DFT (PBEsol) predicts that NbVN2 in Imm2 (+2.4% uniaxial strain along [001]) (remark: doubtful) has a directionally averaged bare plasma frequency of 1.724 eV.
DFT (PBEsol) predicts that B11 TiAg in P4/nmm has a directionally averaged bare plasma frequency of 4.295 eV, an in-plane Drude plasma frequency of 4.657 eV, a Drude plasma energy ħω_p along the c axis of 3.460 eV, a ⟨ρλ⟩ (orientational average) of 17.58 10⁻¹⁶ Ω m², a ρλ figure of merit for basal-plane transport of 16.55 10⁻¹⁶ Ω m² and an out-of-plane (c-axis) ρλ product of 20.09 10⁻¹⁶ Ω m².
r2SCAN+D3(BJ) gives Al3Si in Pm-3m (on the lattice of Al3Ge) a directionally averaged bare plasma frequency of 12.05 eV and a ⟨ρλ⟩ (orientational average) of 5.176 10⁻¹⁶ Ω m².
DFT (PBEsol) predicts that AuPd2Sn2Sb in R-3m (on the lattice of AuIn2Sn2Sb) has a directionally averaged bare plasma frequency of 4.981 eV, an in-plane Drude plasma frequency of 5.369 eV, a Drude plasma energy ħω_p along the c axis of 4.096 eV, a ⟨ρλ⟩ (orientational average) of 14.07 10⁻¹⁶ Ω m², a ρλ figure of merit for basal-plane transport of 12.82 10⁻¹⁶ Ω m² and an out-of-plane (c-axis) ρλ product of 17.50 10⁻¹⁶ Ω m².
DFT (PBEsol) gives Sr2Si3Al in P-6m2 (on the lattice of Sr2Ga3Al) a directionally averaged bare plasma frequency of 4.366 eV, an in-plane Drude plasma frequency of 4.980 eV, a Drude plasma energy ħω_p along the c axis of 2.752 eV, a ⟨ρλ⟩ (orientational average) of 17.77 10⁻¹⁶ Ω m², a ρλ figure of merit for basal-plane transport of 14.16 10⁻¹⁶ Ω m² and an out-of-plane (c-axis) ρλ product of 36.32 10⁻¹⁶ Ω m².
r2SCAN meta-GGA predicts that ScHfAuZn in P4mm has a directionally averaged bare plasma frequency of 3.609 eV, an in-plane Drude plasma frequency of 3.849 eV, a Drude plasma energy ħω_p along the c axis of 3.073 eV, a ⟨ρλ⟩ (orientational average) of 13.81 10⁻¹⁶ Ω m², a ρλ figure of merit for basal-plane transport of 12.43 10⁻¹⁶ Ω m² and an out-of-plane (c-axis) ρλ product of 17.75 10⁻¹⁶ Ω m².
r2SCAN meta-GGA predicts that VWCN in P3m1 (+1.6% uniaxial strain along [11-20], other dimensions held) (remark: doubtful: the differences between the cells may be largely numerical noise or rounding) has a directionally averaged bare plasma frequency of 1.929 eV and a ⟨ρλ⟩ (orientational average) of 41.66 10⁻¹⁶ Ω m².
r2SCAN meta-GGA gives rutile ruthenium(IV) oxide a directionally averaged bare plasma frequency of 3.459 eV, an in-plane Drude plasma frequency of 3.518 eV, a Drude plasma energy ħω_p along the c axis of 3.337 eV, a ⟨ρλ⟩ (orientational average) of 13.80 10⁻¹⁶ Ω m², a ρλ figure of merit for basal-plane transport of 13.46 10⁻¹⁶ Ω m² and an out-of-plane (c-axis) ρλ product of 14.53 10⁻¹⁶ Ω m². Experimentally, it has a plasma energy of 5.22 eV (Drude term of Drude-Lorentz fit, bulk) and a plasma energy of 3.16 eV (in the basal plane, for light polarised along a, at 10 K and at room temperature, from optical reflectivity, on a single crystal).
r2SCAN meta-GGA gives SrMg2In in F-43m a directionally averaged bare plasma frequency of 5.126 eV and a ⟨ρλ⟩ (orientational average) of 17.45 10⁻¹⁶ Ω m².
DFT (PBEsol) predicts that barium digermanide in R-3m (remark: doubtful: two programs disagree under PBEsol) has a directionally averaged bare plasma frequency of 1.832 eV, an in-plane Drude plasma frequency of 1.591 eV, a ⟨ρλ⟩ (orientational average) of 70.20 10⁻¹⁶ Ω m² and a ρλ figure of merit for basal-plane transport of 86.08 10⁻¹⁶ Ω m².
r2SCAN meta-GGA gives Sc3Ru2Ir in P4/mmm (remark: doubtful) a directionally averaged bare plasma frequency of 6.611 eV and an in-plane Drude plasma frequency of 6.627 eV.
r2SCAN meta-GGA gives CuPt3 in P4/mmm a directionally averaged bare plasma frequency of 7.185 eV, an in-plane Drude plasma frequency of 7.610 eV, a Drude plasma energy ħω_p along the c axis of 6.248 eV, a ⟨ρλ⟩ (orientational average) of 5.157 10⁻¹⁶ Ω m², a ρλ figure of merit for basal-plane transport of 4.730 10⁻¹⁶ Ω m² and an out-of-plane (c-axis) ρλ product of 6.291 10⁻¹⁶ Ω m².